NiAs-type CrTe: theory against experiment

### Resistivity at 300 K
| source | value | notes |
|---|---|---|
| GGA-PBEsol | 34 μΩ cm | calculated |
| experiment | 500 μΩ cm | B8_1 (NiAs type), 298 K |

### Lattice constant a
| source | value | notes |
|---|---|---|
| r²SCAN | 4.127 Å | calculated |
| GGA-PBEsol | 4.037 Å | calculated |
| GGA-PBE | 4.117 Å | calculated |
| experiment | 3.981 Å | NiAs type |
| experiment | 3.98 Å | NiAs type (B8) |
| experiment | 4.005 Å | B8_1 |

### Lattice constant c
| source | value | notes |
|---|---|---|
| r²SCAN | 6.439 Å | calculated |
| GGA-PBEsol | 5.93 Å | calculated |
| GGA-PBE | 6.262 Å | calculated |
| experiment | 6.211 Å | NiAs type |
| experiment | 6.223 Å | NiAs type |
| experiment | 6.17 Å | NiAs type (B8), X-ray powder diffraction |

### Bulk modulus
| source | value | notes |
|---|---|---|
| r²SCAN | 65 GPa | calculated |
| experiment | 45.2 GPa | - |

### Thermal expansion at 300 K
| source | value | notes |
|---|---|---|
| r²SCAN | 16 10⁻⁶/K | calculated |
| experiment | -9.6 10⁻⁶/K | 280 to 340 K, variable-temperature X-ray diffraction |

### Band gap
| source | value | notes |
|---|---|---|
| revPBE | 0.00 eV | calculated |
| vdW-DF-cx | 0.00 eV | calculated |
| GGA-PBEsol | 0.00 eV | calculated |
| MS-PBEl | 0.00 eV | calculated |
| optB86b-vdW | 0.00 eV | calculated |
| HSE03 | 0.00 eV | calculated |
| LDA | 0.00 eV | calculated |
| r²SCAN | 0.00 eV | calculated |
| GGA-PBE | 0.00 eV | calculated |
| MS0 | 0.00 eV | calculated |
| MS2 | 0.00 eV | calculated |
| HSE | 0.00 eV | calculated |
| SCAN | 0.00 eV | calculated |
| BEEF-vdW | 0.00 eV | calculated |
| experiment | 0 eV | B8_1 (NiAs type), metallic, no gap |